crystal & space group & system & functional & volume per atom [Å³/atom] & lab value \\
\hline
Al(HF2)F2 & P21/c & - & DFT (r2SCAN) & 11 & - \\
Mn$_{4}$Pd$_{6}$Hg$_{5}$B$_{4}$ & Immm & - & DFT (r2SCAN) & 14 & - \\
EuGeO$_{4}$H$_{2}$ & I$\bar{4}$2d & - & DFT (r2SCAN) & 11 & - \\
CrAsTe & Pmn2$_{1}$ & - & DFT-PBE & 22 & - \\
TlZn$_{3}$GaO$_{6}$ & R3m & - & r2SCAN+rVV10 & 12 & - \\
Ir3Al3Si4 & Im-3m & - & DFT-PBE & 16 & - \\
Ta5IrSi2 & I4/mcm & no spin & DFT-PBE & 16 & - \\
Lu$_{2}$ScGe$_{2}$ & P4/mbm & - & DFT (r2SCAN) & 22 & - \\
SrIn$_{2}$Se$_{4}$ & Cccm & - & r2SCAN+rVV10 & 29 & - \\
CsNb4O6 & P4/mmm & - & DFT (r2SCAN) & 13 & - \\
Rb$_{2}$PH$_{2}$ & Cm & - & DFT (r2SCAN) & 27 & - \\
monoclinic BiVO$_{4}$ & - & - & DFT-PBE & 13 & volume = 12.93 Å³/atom (4 K, diffraction) \\
ZrNb$_{2}$H$_{4}$ & I4$_{1}$/a & - & DFT (r2SCAN) & 10 & - \\
BaBe(OH)4 & I4cm & - & r2SCAN+rVV10 & 10 & - \\
Rb$_{2}$FeI$_{4}$ & P2$_{1}$/m & - & r2SCAN+rVV10 & 42 & - \\
AgF$_{4}$ & Fdd2 & - & r2SCAN+rVV10 & 13 & - \\
wurtzite-derived Mg2SbN3 & Cmc21 & - & r2SCANh & 13 & - \\
Rb3Mn2CAs2 & I4/mmm & - & DFT (r2SCAN) & 27 & - \\
CuFeS4 & P21/c & - & DFT (r2SCAN) & 15 & - \\
PbSiO3 & P212121 & - & DFT (r2SCAN) & 16 & PbSiO3 (P2/c): volume = 14.79 Å³/atom (diffraction) \\
Li$_{3}$Lu$_{3}$As$_{4}$ & R$\bar{3}$m & - & DFT (r2SCAN) & 19 & - \\
KAgNi$_{2}$F$_{6}$ & Pmc2$_{1}$ & - & r2SCAN+U & 13 & - \\
KClF$_{2}$ & R$\bar{3}$m & - & DFT-PBE & 24 & - \\
Cu(OH)F & Cc & - & DFT (r2SCAN) & 10 & Cu(OH)F (P21/c): volume = 9.87 Å³/atom (diffraction) \\